Calculated properties

DFT-PBE predicts that PbS [P6_3mc] (remark: doubtful: it includes the strain energy of another functional's geometry) has an enthalpy of formation of -0.5 eV/atom. Experiment gives PbS (Fm-3m) a formation enthalpy of -100.4 kJ/mol (298 K).
DFT (LDA) predicts that the (001) surface of stishovite (SiO2) [P42/mnm] (6.7 Å film) has an ionization energy of 7.0 eV. Measurements on SiO2 (amorphous) find an ionisation energy of 9.4 eV.
DFT-PBE gives cobalt at the silicon position (Co_Si) in zinc-blende Si0.5Ge0.5 (1 out of 16) a total magnetization of the cell of 1 μ_B and a maximum local spin moment of 0.688 μ_B.
HSE06@PBE gives the (11-20) surface of Ba2PCl [R-3m] (slab thickness = 6.9 Å) a CBM depth below vacuum of 2.1 eV.
DFT-PBE gives C substituting for N in ScAlN2 [R-3m] (1 in 14) a calculated largest energy gap near the Fermi level of 0.541 eV and a calculated HOMO-LUMO energy gap ΔEHL of 0.000 eV.
DFT (LDA) predicts that silicon at the nitrogen position (Si_N) (site 2 of 2) in BN [P-6m2] (1 out of 18) has a total magnetization of the cell of 1 μ_B and a maximum local spin moment of 0.684 μ_B.
vdW-DF gives a neutral vacancy on the germanium sublattice (V_Ge) in chalcopyrite-type ZnGeP2 (calculated in a cell of 32 atoms) a calculated largest energy gap near the Fermi level of 0.852 eV and a calculated HOMO-LUMO energy gap ΔEHL of 0.000 eV. When undoped ZnGeP2 (I-42d) is measured, the band gap is 2.2 eV.
DFT-r2SCAN predicts that a (0001)-oriented slab of TaSi2 (thickness ≈ 9 Å) has an electronic density of states near the Fermi level (within about 0.2 eV) of 0.743 states/eV per atom.
HSE06@PBE gives Y2Ge2Te5 [P-3m1] a calculated largest energy gap near the Fermi level of 1.410 eV and a calculated HOMO-LUMO energy gap ΔEHL of 1.410 eV.
PBEsol+D3(BJ) gives the (111) surface of antifluorite Mg2Ge [Fm-3m] (7.4 Å film) an ionization energy of 3.0 eV.
DFT-PBE gives tantalum at the titanium position (Ta_Ti) in Ba2ZrTiO6 [Amm2] (1 out of 4) a unit-cell parameter a of 8.231 Å, a b of 5.896 Å, a c of 5.898 Å, an average distance from the dopant site to its 4 nearest neighbors of 2.003 Å and an atomic volume change ΔΩ/Ω0 of -0.416 %.
r²SCAN+D3(BJ) predicts that a sheet of Ga2TeS [R3m] (4 layers) (remark: doubtful) has a CBM depth below vacuum of 5.7 eV.
DFT-PBEsol gives the (1 1 0) surface of Ba3ZnP2S [P4/mmm] (slab thickness = 16.5 Å) a CBM depth below vacuum of 2.3 eV.
DFT-PBE gives NaSc3HgSb2As2 [Cmm2] a Hill shear modulus of 11.73 GPa, an E_Hill of 32.12 GPa, a highest Gamma-point phonon wavenumber of the calculated cell of 272.9 cm-1 and an alloy formation enthalpy from the P-43m parent compounds NaSc3HgSb4 and NaSc3HgAs4 of 1.254 meV/atom.
PBE+D3(BJ) gives PdTa2S4Te2 [Cm] an average distance from Te to its 3 nearest neighbors of 2.842 Å.
SevenNet-l3i5 (machine-learned potential) predicts that bismuth at the titanium position (Bi_Ti) (site 1 of 2) in HfTi2NbN4 [P3m1] (1 out of 8) has a substitution energy E_sub of 7.5 eV.
PW91 predicts that the (0 1 0) surface of TaMo4 [Fmmm] (slab thickness = 9.1 Å) has an electronic density of states near the Fermi level (within about 0.2 eV) of 0.875 states/eV per atom.
DFT-PBE gives the (11-20) surface of CdPbSSe [R3m] (slab thickness = 8.1 Å) a specific surface energy of 0.3 J/m^2.
PET-OMat-S (machine-learned potential) predicts that MgAgAs-type LuNiSb has a mean atomic volume of 20 Å³ per atom. In the lab, it shows a volume of 20.04 Å³/atom (diffraction).
DFT-PBE predicts that the (11-20) surface of InBi [P6_3/mmc] (slab thickness = 4.3 Å) has an average nearest-neighbour interatomic distance of 3.142 Å, a slab thickness between the outermost nuclei of 3.170 Å and a shortest interatomic distance of 3.142 Å.
RPBE predicts that a sheet of Ta2Nb2TeSe7 has an electronic density of states near the Fermi level (within about 0.4 eV) of 0.537 states/eV per atom.
DFT-r2SCAN gives the neutral nitrogen self-interstitial (N_i) in ordered Zr1.5Ti0.5N [Amm2] (relative to the pure elements, supercell of 24 atoms) (remark: doubtful: it includes the strain energy of another functional's geometry) an E_f of -3.1 eV.
DFT-PBEsol gives MgIn [P4/mmm] an electronic density of states near the Fermi level (within about 0.2 eV) of 0.405 states/eV per atom and a Fermi-surface average of vF of 12.55 10⁵ m/s.
DFT-PBE predicts that the (0 1 0) surface of Li2CuO2 [Immm] (slab thickness = 3.7 Å) has a specific surface energy of 0.7 J/m^2.
DFT-PBE gives the (11-20) surface of Sr2OS [R-3m] (slab thickness = 7.9 Å) a specific surface energy of 0.6 J/m^2.
DFT-PBE predicts that an atomically thin sheet of Sc3Sb5Te12 (remark: doubtful) has an ionization energy of 5.1 eV.
Stillinger-Weber (force field) predicts that Hg2ZnTeS2 [Imm2] has a bulk modulus of 66 GPa.
PET-MAD-S 1.6 (machine-learned potential) gives HfZrAu3In3 [Fmm2] a Hill shear modulus of 32.03 GPa, an E_Hill of 87.12 GPa, a highest Gamma-point phonon wavenumber of the calculated cell of 204.8 cm-1 and an alloy formation enthalpy from the P-4m2 parent compounds Zr2Au3In3 and Hf2Au3In3 of -2.290 meV/atom.
DFT-PBE gives Cs2Ni2PdSe4 [C2/m] a density ρ of 5.052 g/cm^3, an average nearest-neighbour interatomic distance of 2.665 Å, a unit-cell parameter a of 6.472 Å, a b of 15.18 Å, a c of 6.187 Å and a conventional unit cell angle β of 119.4 °.
GFN1-xTB (tight binding) predicts that NbMoSSe3 [P3m1] (remark: doubtful: it relaxed to a cell whose proportions differ from the given one's by over 8%) has an electronic density of states near the Fermi level (within about 0.4 eV) of 0.514 states/eV per atom.
DFT-PBEsol predicts that Ga substituting for Cd (site 3 of 3) in Th8Cd3Cu [P422] (1 in 6) has a substitution energy E_sub of -0.9 eV.
DFT-r2SCAN predicts that the (0 1 0) surface of ordered Ni2Ge0.5Si0.5 [Pmn2_1] (slab thickness = 15.0 Å) has an electronic density of states near the Fermi level (within about 0.2 eV) of 0.546 states/eV per atom.